[revPBE] ordered Mg0.5Zn0.5S0.5Se0.5 (P3m1, no. 156), at a pressure of 6 GPa: hole eff. mass (directional harmonic avg.) = 0.511 m_e
[MACE-MPA-0 (machine-learned potential)] beta-brass (ZnCu): bulk modulus K = 112 GPa; vs measured: bulk modulus = 116.2 GPa (298 K, adiabatic)
[DFT-PBE] ZrSiC2 (R3m), +1.5% uniaxial strain along [0001]: hole eff. mass (directional harmonic avg.) = 0.758 m_e
[DFT-PBEsol] Ga4As3N (P-43m, no. 215): GH = 43.82 GPa, Hill-averaged Young's modulus = 112.0 GPa, highest Γ-point phonon frequency of the simulation cell = 435.5 1/cm, mixing enthalpy with respect to F-43m GaAs and F-43m GaN = 200.6 meV per atom, Poisson's ratio (Voigt–Reuss–Hill average) = 0.278, Vickers hardness (empirical model) = 6.616 GPa
[PET-OMat-S (machine-learned potential)] AlB3P4 (P-43m, no. 215): direction-averaged lattice contribution to the thermal conductivity at room temperature = 85.69 W/(m K), average lattice thermal conductivity of the isotopically pure crystal at room temperature = 87.33 W/(m K)
[PET-OMAD-S (machine-learned potential)] Ga2ScN3 (I-4m2, no. 119): mean atomic volume = 12 Å³/atom
[DFT-PBEsol] HfSnTe4 (I-4, no. 82): E_form = -0.2 eV/atom
[DFT-r2SCAN] B1 ScN, (001)-plane biaxial strain: -3.6%, cell clamped out of plane: mean nearest-neighbour distance = 2.168 Å, shortest N–neighbor distance in the first coordination shell = 2.168 Å, longest N–neighbour distance in the first coordination sphere = 2.249 Å
[DFT-r2SCAN] VNbCN (P3m1, no. 156): density of electronic states g(E) within roughly 0.2 eV on either side of the Fermi level = 0.506 states/eV per atom, average band velocity magnitude at EF = 3.635 10⁵ m/s, Drude ħω_p (rms average over x, y and z) = 4.417 eV, ab-plane unscreened plasma frequency = 4.459 eV, c-axis Drude plasma frequency = 4.334 eV, orientationally averaged ρλ figure of merit = 10.11 10⁻¹⁶ Ω m²
[DFT (LDA)] ordered Ga0.25Al0.75Sb (P-4m2, no. 115): electron effective mass m* = 0.14 m_e
[PET-OMat-S (machine-learned potential)] tetragonal YC2 (I4/mmm, no. 139), uniaxial strain ∥ [001]: -3% (remark: without LO-TO splitting): ω_max(Γ) = 1694 1/cm
[DFT-r2SCAN] Ti2VC2N (I4mm): elastic modulus C33 = 549.5 GPa, elastic modulus C44 = 201.8 GPa, Drude ħω_p (rms average over x, y and z) = 5.048 eV, ab-plane unscreened plasma frequency = 5.526 eV, c-axis Drude plasma frequency = 3.922 eV, orientationally averaged ρλ figure of merit = 9.482 10⁻¹⁶ Ω m²
[DFT-PBEsol] HfZr3N4 (P4/mmm): electron-phonon resistivity at 300 K = 12 micro-ohm cm
[DFT-PBE] B4PN3 (P-43m, no. 215): bulk modulus K = 278 GPa
[PET-OMAD-S (machine-learned potential)] Pd2ZrSi2 (I4/mmm, no. 139): bulk modulus K = 167 GPa
[PET-OMAD-S (machine-learned potential)] LiH (Fm-3m): Poisson's ratio (Voigt–Reuss–Hill average) = 0.123, longitudinal wave velocity of the polycrystalline aggregate = 10.17 km s⁻¹, transverse sound velocity vt of the polycrystalline aggregate = 6.666 km s⁻¹, elastic Debye temperature θD = 1096 K; vs measured: Poisson's ratio = 0.08 (polycrystal, 298 K, 7Li isotope, ultrasound), longitudinal speed of sound = 10.05 km/s (polycrystal, 298 K, 7Li isotope, ultrasound), transverse speed of sound = 6.83 km/s (polycrystal, 298 K, 7Li isotope, Voigt average of single-crystal constants, ultrasound), Debye temperature = 1083 K (300 K, from elastic constants, from ultrasonic elastic constants)
[TPSS] MgBe2N2 (P-3m1), +0.5% uniaxial strain along [0001]: computed direct band gap = 4.864 eV
[DFT-r2SCAN] WGeSi (I4mm, no. 107) (remark: without LO-TO splitting): ω_max(Γ) = 374 1/cm
[DFT-r2SCAN] cubic LaH2: electron-phonon coupling strength λ = 0.260, conduction-electron mean free path at room temperature = 8.106 nm
[DFT-PBEsol] cubic BN, -1% biaxial strain parallel to (110) (remark: without LO-TO splitting): ω_max(Γ) = 1085 1/cm; vs measured: unstrained BN (zinc blende, F-43m): highest zone-centre phonon = 1055 cm⁻¹ (UV Raman)
[DFT-PBEsol] hcp Sc: ρλ perpendicular to the c-axis = 13.60 10⁻¹⁶ Ω m², (ρλ)_c = 5.059 10⁻¹⁶ Ω m²
[HSE06@PBE] T2-MgAl2C2, at a pressure of 4 GPa: computed band gap = 2.5 eV
[WC] Hf2ZrC2N (P-3m1): computed band gap = 0.0 eV
[DFT-r2SCAN] NbW3 (P4/mmm, no. 123): bulk modulus K = 282 GPa